DFT results

| Crystal | Space group | Case | Functional | Remark | Formation energy [eV/atom] | experimental value |
|---|---|---|---|---|---|---|
| tetragonal GaNiPt$_2$ | I4/mmm | - | PBEsol | - | -0.43 | - |
| tetragonal VSi$_2$ (vanadium disilicide) | I4/mmm | - | PBEsol | - | -0.53 | VSi2 (P6422): formation enthalpy -112 kJ/mol (give or take 0.021, by high-temperature calorimetry) |
| monoclinic Ir$_4$WV | P2/c | 2 + 2 superlattice | r²SCAN | - | -0.33 | - |
| orthorhombic BAl$_2$PSb$_2$ | Imm2 | - | PBEsol | - | 0.09 | - |
| Ba2CaMgCd2Sb2As2 | Cm | - | PBEsol+D3 | doubtful: it includes the strain energy of another functional's geometry | -0.79 | - |
| orthorhombic Ga$_2$PdLaSi | Imm2 | - | SevenNet-0 (machine-learned potential) | - | -0.72 | - |
| rhombohedral Ni$_2$IrCoHf$_2$Si$_6$ | R3m | 2 + 2 superlattice | PBEsol | - | -0.61 | - |
| orthorhombic PtNiYbAs$_2$ | Cmme | 1 + 1 superlattice | PBEsol | - | -0.67 | - |
| tetragonal BiGd$_4$SbO$_4$ | P4/mmm | 1 + 1 superlattice | MACE-MPA-0 (machine-learned potential) | - | -2.76 | - |
| monoclinic W$_2$NbTiC$_3$ | Cm | 1 + 1 superlattice | PBEsol | - | -0.50 | - |
| orthorhombic PtMoSi | Pnma | - | SOGGA | doubtful: it includes the strain energy of another functional's geometry | -0.58 | - |
| cubic RhCoNb$_6$ | Pm-3 | 1 + 1 superlattice | PBEsol | - | -0.17 | - |
| orthorhombic BiInAu$_3$Sb | Cmme | 2 + 2 superlattice | PBEsol | - | -0.06 | - |
| Ba2Sr2SeSTe2 | Pmm2 | 1 + 1 superlattice | PBEsol | - | -1.89 | - |
| orthorhombic Ga$_2$RuNiSc$_2$ | Pmma | 1 + 1 superlattice | SevenNet-l3i5 (machine-learned potential) | - | -0.59 | - |
| rhombohedral Cu$_3$KRbCsAsP | R3m | 2 + 2 superlattice | HSE06 | - | -0.35 | - |